CuPt-ordered AsIn2P, +1% biaxial strain in the (0001) plane / DFT-PBE / energy difference ΔE with respect to the unstrained lattice: 1.979 meV per atom / direction-averaged in-plane stress σip (positive for tension): 1.105 GPa
CoCu2 (space group Fm-3m) / PET-OMat-S (machine-learned potential) / volume: 13.8 Å³/atom
hexagonal Cd2Sn (space group #194), at 6 GPa / DFT-PBE / cell length a: 5.136 Å / c: 5.944 Å / crystal density: 8.401 g/cc / mean nearest-neighbour distance: 2.968 Å / ⟨d⟩ from the Sn site to its 11 NNs: 3.158 Å
trigonal As3Ga2In (space group #156), -0.8% biaxial strain in the (10-10) plane / DFT-PBEsol / lowest optical phonon frequency at Γ (imaginary shown as negative): 40.52 cm⁻¹
orthorhombic O3PbZr (space group #38) / DFT-PBE / theoretical min. direct gap: 2.919 eV
trigonal InO3Sc (space group #156), on the lattice of LuScO3 / DFT-PBEsol / harmonic average of the effective mass of holes over crystal directions: 1.179 m0
Li2H6SeSO10 (space group P1), +1.6% biaxial strain in the (010) plane / HSEsol / theoretical band gap: 6.04 eV
Pd5NiGe3 (space group Amm2) / DFT-PBEsol / volume: 14.3 Å³/atom
orthorhombic Mo3Te8W (space group #44), at 3 GPa / r2SCAN+rVV10 / cell length a: 3.501 Å / lattice parameter b: 27.33 Å / c: 6.063 Å / crystal density: 8.546 g/cc / mean nearest-neighbour distance: 2.708 Å / minimum first-shell coordination distance d_min of W: 2.709 Å
CsCl-type RuSi (space group Pm-3m), -2% biaxial strain in the (001) plane / DFT-PBEsol (remark: doubtful) / average DOS within approximately ±0.2 eV of the Fermi level: 0.114 states/eV per atom
tetragonal Cl2Co2O5Sr3 (space group #139), -1.5% uniaxial strain along [110] / PBE+D3(BJ) / average DOS within approximately ±0.4 eV of the Fermi level: 0.572 states/eV per atom / degree of spin polarisation around EF: -66.97 % / energy difference ΔE with respect to the unstrained lattice: 1.855 meV per atom / uniaxial normal stress (compression negative): -2.647 GPa
Sr2MgWO6 (space group I4/m), -3% biaxial strain in the (001) plane, other dimensions held / DFT-PBE / energy difference ΔE with respect to the unstrained lattice: 23.91 meV per atom / direction-averaged in-plane stress σip (positive for tension): -10.42 GPa
cubic HNa (space group #225), +1.2% uniaxial strain along [001] / DFT-PBEsol (remark: doubtful) / harmonic average of the effective mass of holes over crystal directions: 1.387 m0
monoclinic S3Se5Sn4 (space group #8), -3% biaxial strain in the (010) plane / DFT (LDA) / energy difference ΔE with respect to the unstrained lattice: 12.31 meV per atom / direction-averaged in-plane stress σip (positive for tension): -2.885 GPa
monoclinic CN5Ti6 (space group #10), -1.5% uniaxial strain along [010] / GFN1-xTB (tight binding) / volume: 9.3 Å³/atom
InGaTe2 (space group P-6m2) / MACE-MPA-0+D3(BJ) (machine-learned potential) / incompressibility: 26 GPa
scheelite-type PbWO4 (space group I41/a) / DFT-r2SCAN / volume: 15.1 Å³/atom [expt.: volume 15.04 Å³/atom (290 K, diffraction)]
rhombohedral FePd3Zr2 (space group #166) / DFT-PBEsol / volume: 16.3 Å³/atom
tetragonal Ba2FeNbO6 (space group #123) / DFT-PBEsol (remark: not the ground state) / formation energy: -2.59 eV per atom
trigonal AlGaN2 (space group #156) / DFT-PBEsol / effective mass of electrons: 0.25 m0
orthorhombic C4Si3Sn (space group #25) / DFT-PBEsol / cell length a: 3.191 Å / lattice parameter b: 6.416 Å / c: 4.527 Å / crystal density: 4.497 g/cc / mean nearest-neighbour distance: 1.919 Å
hexagonal ClCrP (space group #187), at 4 GPa / DFT (LDA) / volume: 16.9 Å³/atom
Hf2V (space group P-3m1), +2% biaxial strain in the (0001) plane, other dimensions held / DFT-PBE / mean nearest-neighbour distance: 2.822 Å / minimum first-shell coordination distance d_min of Hf: 2.866 Å / longest Hf bond length in the first coordination shell: 3.218 Å
1T-PtSe2 (space group P-3m1) / rev-vdW-DF2 (remark: doubtful) / average DOS within approximately ±0.2 eV of the Fermi level: 0.241 states/eV per atom / average band velocity magnitude at EF: 3.971 10⁵ m/s
tetragonal Fe3Mn3N2Sn2 (space group #115), +0.8% biaxial strain in the (100) plane / PET-OMat-S (machine-learned potential) / energy difference ΔE with respect to the unstrained lattice: 0.901 meV per atom / direction-averaged in-plane stress σip (positive for tension): 1.485 GPa
trigonal INi2P (space group #156) / DFT-PBEsol / average DOS within approximately ±0.2 eV of the Fermi level: 0.976 states/eV per atom / average band velocity magnitude at EF: 2.596 10⁵ m/s
trigonal Al2CuO6Si (space group #164) / optB88-vdW / theoretical band gap: 0.00 eV
orthorhombic Ga3In2Sb5 (space group #44), -2.4% uniaxial strain along [100] / PET-MAD-S 1.6 (machine-learned potential) / energy difference ΔE with respect to the unstrained lattice: 3.638 meV per atom / uniaxial normal stress (compression negative): -1.577 GPa
gamma-TiAl (space group P4/mmm), at 1.5 GPa / MEAM (force field) / volume: 16.4 Å³/atom
Mo3S4Se2, free-standing 2D crystal, -0.5% biaxial strain in its plane / DFT (LDA) / lowest optical phonon frequency at Γ (imaginary shown as negative): 115.1 cm⁻¹
hexagonal N4Nb3Ta (space group #187), +0.75% biaxial strain in the (0001) plane / DFT-PBE / strain component in the direction normal to (0001): -0.253 %
tetragonal Au6HfIn6Zr3 (space group #121) / PET-OMat-S (machine-learned potential) / volume: 20.5 Å³/atom